crystal  symmetry  theory  remark  result  measured
tetragonal NaTPB (C<sub>24</sub>H<sub>20</sub>BNa)  I-42m, No. 121  r2SCAN+rVV10  -  volume 9.9 A^3/atom  volume = 10.65 Å³/atom (295 K, diffraction)
monoclinic Sr<sub>2</sub>PdZrO<sub>6</sub>  P2<sub>1</sub>/c, No. 14  r²SCAN  -  density of states effective mass for electrons 2.3 m₀; CB effective density of states at room temperature 8.7e+19 cm^-3; energy separation between the two lowest conduction bands 0.00 eV; effective mass of a hole (m*<sub>h</sub>) 3.8 m₀; density of states effective mass of holes 9.6 m₀; valence-band effective DOS at room temperature 7.5e+20 cm^-3  -
monoclinic Cs<sub>2</sub>KCo(CN)<sub>6</sub>  P2<sub>1</sub>/c, No. 14  r²SCAN  -  m<sub>e</sub>* (6° from [100]) 37 m₀  -
tetragonal SrAg<sub>6</sub>Zn<sub>2</sub>  P4/mmm, No. 123  r²SCAN  -  reflectivity (450 nm) 80 %; reflectivity (550 nm) 84 %; reflectivity (633 nm) 84 %; reflectivity (650 nm) 84 %  -
triclinic C<sub>20</sub>H<sub>30</sub>Li<sub>2</sub>N<sub>2</sub>O<sub>12</sub>  P-1, No. 2  r2SCAN+rVV10  -  mean Bader atomic volume of lithium 3.1 Å³; mean Bader atomic volume of carbon 10.3 Å³; mean Bader atomic volume of oxygen 18.5 Å³; mean Bader atomic volume of nitrogen 12.2 Å³; mean Bader atomic volume of hydrogen 3.8 Å³  -
tetragonal NbZnGaAl  I-4m2, No. 119  r²SCAN  metallic, and in good metals electrons carry most of the heat  ratio of bulk modulus to shear modulus 1.59; compressional wave velocity 6.02 km s⁻¹; shear-wave speed c<sub>s</sub> 3.52 km s⁻¹; mean sound speed 3.90 km s⁻¹; Debye characteristic temperature 464 K; glass limit of κ<sub>lat</sub> 1.2 W/(m K)  -
monoclinic Ca<sub>8</sub>PtIn<sub>2</sub>  C2/m, No. 12  r²SCAN  -  n(Pt 5d) per atom summed over filled states 9.5; occupied Pt 5d band center relative to the Fermi level -2.93 eV; n(In 5s) per atom summed over filled states 1.7; occupied In 5s band center relative to the Fermi level -5.17 eV; n(In 5p) per atom summed over filled states 3.9; occupied In 5p band center relative to the Fermi level -1.10 eV  -
orthorhombic SrPd<sub>2</sub>In<sub>4</sub>  Pnma, No. 62  r²SCAN  -  Sr 4d partial density of states at the Fermi level per eV per Sr atom 0.43; Pd 4d partial density of states at the Fermi level per eV per Pd atom 0.18; In 5s partial density of states at the Fermi level per eV per In atom 0.074; In 5p partial density of states at the Fermi level per eV per In atom 0.37  -
Sc5Sb4Se  Immm  r²SCAN  -  reflectivity (450 nm) 42 %; reflectivity (550 nm) 43 %; reflectivity (633 nm) 41 %; reflectivity (650 nm) 41 %  -
orthorhombic YFe<sub>2</sub>BC  Cmcm, No. 63  r²SCAN  -  n(Y 4d) per atom summed over filled states 2.1; n(Fe 3d) per atom summed over filled states 6.6; occupied Fe 3d band center relative to the Fermi level -2.73 eV; n(B 2p) per atom summed over filled states 2.7; occupied B 2p band center relative to the Fermi level -3.25 eV; n(C 2p) per atom summed over filled states 3.3  -
tetragonal AgI  P4/nmm  r2SCAN+rVV10  -  stiffness matrix element C<sub>11</sub> 32.3 GPa; stiffness matrix element C<sub>12</sub> 11.3 GPa; stiffness matrix element C<sub>13</sub> 14.3 GPa; stiffness matrix element C<sub>33</sub> 18.8 GPa; stiffness matrix element C<sub>44</sub> 9.1 GPa; stiffness matrix element C<sub>66</sub> 3.3 GPa  -
monoclinic BiIn<sub>2</sub>SnSe<sub>4</sub>  P2/m, No. 10  r2SCAN+rVV10  -  imaginary dielectric function ε<sub>2</sub> (interband only) at 0.5 eV 26; imaginary dielectric function ε<sub>2</sub> (interband only) at 0.75 eV 18; imaginary dielectric function ε<sub>2</sub> (interband only) at 1 eV 17; imaginary dielectric function ε<sub>2</sub> (interband only) at 1.25 eV 22; imaginary dielectric function ε<sub>2</sub> (interband only) at 1.5 eV 29; imaginary dielectric function ε<sub>2</sub> (interband only) at 2 eV 24  -